Computed values

[PBE] antiperovskite Sc3BIn (Pm-3m, cubic): ν_VRH = 0.214, longitudinal sound velocity vl (polycrystalline) = 6.004 km/s, isotropic aggregate VS = 3.620 km/s, Debye temperature derived from elastic moduli = 434.6 K
[PBEsol] Mg3GaN (Pm-3m, cubic): ν_VRH = 0.211, longitudinal sound velocity vl (polycrystalline) = 6.691 km/s, isotropic aggregate VS = 4.051 km/s, Debye temperature derived from elastic moduli = 535.0 K
[PBE] cubic CaF2: ν_VRH = 0.289, longitudinal sound velocity vl (polycrystalline) = 6.446 km/s, isotropic aggregate VS = 3.510 km/s, Debye temperature derived from elastic moduli = 484.4 K [experiment: Poisson's ratio 0.28 (polycrystal, hot forged), longitudinal speed of sound 6.667 km/s (fluorite, 298 K, Hill average of single-crystal constants, pulse ultrasonic), transverse speed of sound 3.67 km/s (295.5 K, Hill average of single-crystal constants), Debye temperature 474 K (fluorite, calorimetric)]
[r2SCAN+SOC] rock-salt SnS: ν_VRH = 0.261, longitudinal sound velocity vl (polycrystalline) = 4.497 km/s, isotropic aggregate VS = 2.556 km/s, Debye temperature derived from elastic moduli = 291.5 K [experiment: SnS (Pnma): Poisson's ratio 0.251 (polycrystal, 97% dense, ultrasonic longitudinal and transverse speeds), longitudinal speed of sound 3715 m/s (ultrasonic pulse echo), transverse speed of sound 1701 m/s, or 1.701 km/s (ultrasonic pulse echo); SnS (orthorhombic, Pnma): Debye temperature 270 K (80 K)]
[PBE] diamond-cubic Ge (Fd-3m): ν_VRH = 0.193, estimated Vickers hardness (empirical correlation) = 6.260 GPa, longitudinal sound velocity vl (polycrystalline) = 4.732 km/s, isotropic aggregate VS = 2.918 km/s, Debye temperature derived from elastic moduli = 328.8 K [experiment: Poisson's ratio 0.27 (298 K), Knoop hardness 800 kgf/mm² (diamond, 298 K), longitudinal speed of sound 5.18 km/s (293 K), transverse speed of sound 3.1 km/s (293 K), Debye temperature 378 K (diamond, 0 K)]
[AM05] delta-TaN (Fm-3m, cubic): ν_VRH = 0.336, longitudinal sound velocity vl (polycrystalline) = 5.890 km/s, isotropic aggregate VS = 2.925 km/s, Debye temperature derived from elastic moduli = 447.1 K
[r2SCAN] VFeSb (F-43m), on the lattice of NbFeSb (remark: doubtful): ν_VRH = 0.352, longitudinal sound velocity vl (polycrystalline) = 3.439 km/s, isotropic aggregate VS = 1.642 km/s, Debye temperature derived from elastic moduli = 212.5 K
[r2SCAN] L12 YIn3: ν_VRH = 0.294, longitudinal sound velocity vl (polycrystalline) = 3.674 km/s, isotropic aggregate VS = 1.984 km/s, Debye temperature derived from elastic moduli = 226.7 K